Formula; Symmetry; System; experimental value; Method; Remark; Result
orthorhombic ordered Cd0.5Mg0.5S; Pmn21, orthorhombic; +2.4% uniaxial strain along [001]; -; HSE; -; computed E_g 2.94 eV
monoclinic AuCaO2; C2/m, monoclinic; -; -; GGA-PBEsol; -; formation enthalpy -1.63 eV atom⁻¹
trigonal ordered MgBeS0.5Se1.5; P3m1, trigonal; -; -; PET-OMAD-S (machine-learned potential); -; wavenumber of the lowest-lying optical phonon at the Brillouin zone centre (negative if imaginary) 35.29 1/cm
tetragonal Ti2Hf2O; P4/mmm, tetragonal; +2% uniaxial strain along [110]; -; HSEsol; -; computed E_g 0.00 eV
cubic GaN; -; +3% biaxial strain in the (110) plane, other dimensions held; -; r²SCAN; -; "average nearest-neighbor distance 1.980 Å; smallest first-neighbour distance of gallium 1.980 Å; maximum distance from Ga to its first-shell neighbors 2.001 Å"
tetragonal AlOs6Si; P4/mmm, tetragonal; -; -; GGA-PBEsol; without LO-TO splitting; highest Γ-point phonon frequency 303 1/cm
monoclinic ordered Ga0.25Al0.75P0.25Sb0.75; Cm, monoclinic; -; -; r²SCAN; -; formation enthalpy -0.32 eV atom⁻¹
cubic GaPtPdTi; F-43m, cubic; -; -; r²SCAN; -; wavenumber of the lowest-lying optical phonon at the Brillouin zone centre (negative if imaginary) 51.78 1/cm
tetragonal Cs2GeF2Cl4; I4/mmm, tetragonal; at 3 GPa; -; optB88-vdW; -; mean atomic volume 23.7 A^3/atom
monoclinic HfRb2Cl2I4; C2/m, monoclinic; -; -; HSE; -; mean atomic volume 40.6 A^3/atom
trigonal W2YCsO8; P-3m1, trigonal; -; -; r²SCAN; -; mean atomic volume 21.5 A^3/atom
orthorhombic Mg5CaGe2O2; Imm2, orthorhombic; -; -; TPSS; doubtful: it includes the strain energy of another functional's geometry; formation enthalpy -1.21 eV atom⁻¹
trigonal Al3NPAs; P3m1, trigonal; -; -; HSE; -; formation enthalpy -0.59 eV atom⁻¹
rhombohedral AuPtLaAl; R3m, rhombohedral; -; -; GGA-PBEsol; -; room-temperature resistivity 18.3 μΩ·cm
rhombohedral Ti2FeLiO6; R3, rhombohedral; -; -; r²SCAN; not the ground state; formation enthalpy -2.76 eV atom⁻¹
Mg2Pb3S5; R-3m; -2% uniaxial strain along [1-100]; -; PBEsol0; -; "computed smallest direct gap 1.829 eV; E(ε) − E(0) 2.104 meV per atom; σ (uniaxial, tension positive) -1.512 GPa"
cubic Cu7Si; Fm-3m, cubic; +1% uniaxial strain along [110]; -; r²SCAN; -; "ρ 8.499 g/cm3; average nearest-neighbor distance 2.532 Å; smallest first-neighbour distance of silicon 2.532 Å; maximum distance from Si to its first-shell neighbors 2.560 Å; strain averaged over the two transverse directions -0.328 %"
monoclinic Al5Ag2; C2/m, monoclinic; -; -; r²SCAN; -; "ρ 5.035 g/cm3; average nearest-neighbor distance 2.803 Å; length of lattice vector a 8.989 Å; b-axis lattice constant 4.018 Å; cell length c 6.453 Å; cell angle beta (conventional cell) 97.04 degrees"
Cu2Pt3; P-3m1; -; -; AM05; -; mean density of states in a window of roughly ±0.2 eV centred on E_F 1.421 states/eV per atom
rhombohedral ReB3; R-3m, rhombohedral; -; -; r²SCAN; -; "ρ 10.03 g/cm3; average nearest-neighbor distance 1.832 Å; length of lattice vector a 5.168 Å; cell length c 9.396 Å; ⟨d_NN⟩ (Re site, 12-fold coordination) 2.328 Å"
NbCuCo4; F-43m; -; -; PET-OMat-S (machine-learned potential); -; formation enthalpy -0.04 eV atom⁻¹
trigonal Cu2Be2Ca3As4; P-3m1, trigonal; -; -; GGA-PBEsol; -; "c33 103.7 GPa; c44 37.91 GPa; Voigt-Reuss-Hill Poisson ratio ν_VRH 0.244; v_L (polycrystal) 5.388 km s⁻¹; shear sound speed (polycrystalline) 3.135 km s⁻¹; θ_D^el 390.8 K"
monoclinic LaCN2F; P21/m, monoclinic; -; -; GGA-PBEsol; -; formation enthalpy -1.73 eV atom⁻¹
cubic RhAuMnHf; F-43m, cubic; -; -; PET-OMat-S (machine-learned potential); -; "c11 135.2 GPa; c12 149.3 GPa; c44 44.55 GPa"
orthorhombic Bi2TeO6; Ccce, orthorhombic; -; -; GGA-PBEsol; -; mean atomic volume 14.3 A^3/atom
trigonal ScF3; P-3m1, trigonal; -; -; HSE; -; computed E_g 8.18 eV
Ta5MoCN5; P3m1; -; -; GGA-PBEsol; -; "c33 828.8 GPa; c44 209.7 GPa; Voigt-Reuss-Hill Poisson ratio ν_VRH 0.230; v_L (polycrystal) 6.851 km s⁻¹; shear sound speed (polycrystalline) 4.057 km s⁻¹; θ_D^el 608.9 K"
trigonal PdO2; P-3m1, trigonal; -; -; rev-vdW-DF2; -; compression modulus 74 GPa
LaAg2Al; Fm-3m; -; -; GGA-PBEsol; -; "mean density of states in a window of roughly ±0.2 eV centred on E_F 0.436 states/eV per atom; average v_F 5.390 10⁵ m/s; unscreened plasma energy averaged over polarisation directions 4.071 eV; ⟨ρλ⟩ (orientational average) 17.99 10⁻¹⁶ Ω m²"
rhombohedral FeLaO3; -; -3% uniaxial strain along [0001]; unstrained FeLaO3 (Pnma): ordered moment = 4 μB (for Fe, 290 K, neutron powder diffraction); r²SCAN; -; "electron spin polarization in an energy window around E_F -15.72 %; largest on-site spin moment 3.986 Bohr magnetons; E(ε) − E(0) 8.353 meV per atom; σ (uniaxial, tension positive) -7.006 GPa"
tetragonal AlAg2Gd3; P4/mmm, tetragonal; -; -; GGA-PBEsol; -; net spin moment 3.60 μB/atom
Ti2NbC2Si; P63mc; -; -; GGA-PBEsol; -; mean atomic volume 12.0 A^3/atom